Computed values

We ran DFT-LDA on ScGaGeSiO7 (space group P1) (-3% biaxial strain in the (001) plane) and found that its orientationally averaged effective hole mass (harmonic average) is 1.485 m_0. When orthorhombic Li₄MoCrO₈ (space group Amm2, orthorhombic) (-1.6% uniaxial strain along [010]) is calculated with DFT (PBEsol) (remark: doubtful), the electron band mass is 5.05 m_0. When monoclinic BaSb₂ (space group P2₁/m, monoclinic) (+1.5% biaxial strain in the (001) plane) is calculated with DFT (r2SCAN), the a-axis lattice constant is 5.296 Å, the lattice parameter b is 4.477 Å, the c is 9.461 Å, the ρ_calc is 5.751 g/cm3, the mean NN distance is 3.133 Å and the shortest bond length from Sb to its first coordination sphere is 2.913 Å. When nickelskutterudite (NiAs₃) is calculated with DFT (PBE), the density of states N(E) averaged over approximately EF ± 0.4 eV is 0.495 states/eV per atom. When WTi3Se5Te3 (space group P3m1) (at 2 GPa) is calculated with rVV10, the density of states N(E) averaged over approximately EF ± 0.4 eV is 0.565 states/eV per atom. We ran CHGNet 0.3.0 (machine-learned potential) on Cu3Au-type Pt₃In and found that its mean atomic volume is 16.6 Å³ per atom. Experiment gives it a volume of 15.86 Å³/atom (diffraction). We ran LAK on Mg2Si (space group Fm-3m) and found that its mean atomic volume is 21.0 Å³ per atom. When it is measured, the volume is 21.34 Å³/atom (diffraction). When cubic hafnium disulfide (HfS₂) (space group Pa3̄, cubic) is calculated with vdW-DF-C09, the computed minimum vertical band gap is 0.477 eV. When NiAs (space group Cmc21) is calculated with vdW-DF2 (remark: doubtful), the mean atomic volume is 16.5 Å³ per atom. When it is measured, the volume is 14.27 Å³/atom (diffraction). We ran PET-OMat-S (machine-learned potential) on B1 rubidium chloride and found that its Voigt–Reuss–Hill shear modulus is 7.67 GPa, its modulus of elasticity (Hill average) is 19.53 GPa, its single-crystal elastic constant C11 is 31.66 GPa, its single-crystal elastic constant C12 is 5.67 GPa, its single-crystal elastic constant C44 is 5.31 GPa and its isotropic Poisson ratio (VRH) is 0.273. Experiment gives RbCl (Fm-3m) a shear modulus of 7.73 GPa (rock salt, 300 K, Hill average from single-crystal stiffnesses, ultrasonic pulse), a Young's modulus of 21 GPa (cubic, polycrystal, 293 K), a C11 of 36.45 GPa (rock salt, single crystal), a C12 of 6.12 GPa (cubic, single crystal, 300 K), a C44 of 4.68 GPa and a Poisson's ratio of 0.297 (rock salt, 295 K, Hill average from single-crystal stiffnesses, ultrasonic pulse). We ran PET-OMAD-S (machine-learned potential) on monoclinic Sn₂Ge₅Se₇ (space group C2/m, monoclinic) and found that its mean atomic volume is 22.9 Å³ per atom. When 2H-tungsten diselenide (space group P6₃/mmc, hexagonal) is calculated with PBE0@PBE, the computed minimum vertical band gap is 2.848 eV. As measured, it has a smallest direct gap of 1.62 eV (spectroscopic ellipsometry). When tetragonal Ba₂ZrTiO₆ (space group P4/mmm, tetragonal) (at 16 GPa) is calculated with DFT (PBE) (remark: doubtful), the orientationally averaged effective hole mass (harmonic average) is 1.256 m_0. We ran rev-vdW-DF2 on triclinic Al₂Ge₄O₁₁ (space group P1̄, triclinic) (+1% uniaxial strain along [010]) and found that its electron band mass is 0.43 m_0. When hexagonal WNbP₂Br₂ (space group P6̄m2, hexagonal) (+1.6% biaxial strain in the (0001) plane) is calculated with rev-vdW-DF2, the mean atomic volume is 19.7 Å³ per atom. We ran DFT (PBE) on B3 hafnium nitride and found that its mean atomic volume is 14.6 Å³ per atom. Measurements on HfN (Fm-3m) find a volume of 11.53 Å³/atom (diffraction).